wurtzite-derived β-copper(I) gallium oxide / DFT-HSE06 / calculated lowest direct band-gap energy E$_{dir}$ 1.306 eV; vs experiment: band gap 1.47 eV (powder, diffuse reflectance absorption edge)
Ta$_{3}$SiC$_{4}$ in P$\bar{4}$3m, No. 215 / MS2 / electronic density of states near the Fermi level (within about 0.2 eV) 0.530 states/eV per atom
KI3 in I4/mmm / PET-OMAD-S (machine-learned potential) (remark: doubtful: it includes the strain energy of another functional's geometry) / formation enthalpy -0.80 eV per atom; vs experiment: KI3 (phase not stated): formation enthalpy -328 kJ/mol, or -0.8499 eV/atom (298 K)
GaTaC2 in P3m1, on the lattice of GaVC2 / revPBE / electronic density of states near the Fermi level (within about 0.4 eV) 0.295 states/eV per atom
HfTaNb$_{2}$N$_{4}$ in P$\bar{6}$m2, No. 187, P-6m2 order with 20% unlike pairs / DFT-PBE / theoretical density 11.38 g cm⁻³ / mean distance to the closest neighbouring atom 2.217 Å / unit cell dimension a 3.015 Å / c-axis lattice parameter 22.30 Å
Lu2Si3N4O3 in P-421m / DFT-PBE / calculated lowest direct band-gap energy E$_{dir}$ 3.272 eV
Zr$_{2}$SiGe in Pmn2$_{1}$, No. 31 / DFT-PBEsol / electronic density of states near the Fermi level (within about 0.2 eV) 0.237 states/eV per atom
Ti3NbCo12 in Cmmm, at 10 GPa / LAK / mean atomic volume 11.3 Å^3/atom
LaZrNO$_{2}$ in Pmma, No. 51, at 2.5 GPa / revPBE / calculated lowest direct band-gap energy E$_{dir}$ 1.424 eV; vs experiment: LaZrNO2 (Pnma) at ambient pressure: band gap 2.8 eV
AgSe in Cccm, No. 66 / SCAN (remark: doubtful: it includes the strain energy of another functional's geometry) / formation enthalpy -0.02 eV per atom
α-titanium / DFT-PBE / electronic density of states near the Fermi level (within about 0.2 eV) 1.096 states/eV per atom / Fermi-surface average of v$_{F}$ 2.703 10⁵ m/s
Mg2CdZnO4 in P4/mmm / DFT-PBEsol / mean atomic volume 10.7 Å^3/atom
Fe2PtNi in Pmmm, +1% biaxial strain in the (001) plane / DFT-PBEsol / electronic density of states near the Fermi level (within about 0.2 eV) 0.642 states/eV per atom / Fermi-surface average of v$_{F}$ 4.029 10⁵ m/s / spin polarisation near the Fermi level -44.59 % / largest on-site spin moment 2.715 μ_B / strain energy 3.172 meV atom⁻¹ / average in-plane stress (tensile positive) 4.329 GPa
cubic potassium metatantalate, -1.5% uniaxial strain along [110] / MACE-MPA-0+D3(BJ) (machine-learned potential) / mean atomic volume 12.8 Å^3/atom; vs experiment: unstrained KTaO3 (Pm-3m): volume 12.69 Å³/atom (298 K, diffraction)
cubic calcium titanium trioxide in Pm$\bar{3}$m, No. 221 / DFT-r2SCAN / conduction-band effective mass 0.60 m0
Ti$_{4}$Ni$_{3}$P$_{8}$ in P$\bar{4}$m2, No. 115, -1.6% biaxial strain in the (001) plane / DFT-PBE / electronic density of states near the Fermi level (within about 0.4 eV) 0.460 states/eV per atom / strain energy 6.226 meV atom⁻¹ / average in-plane stress (tensile positive) -4.107 GPa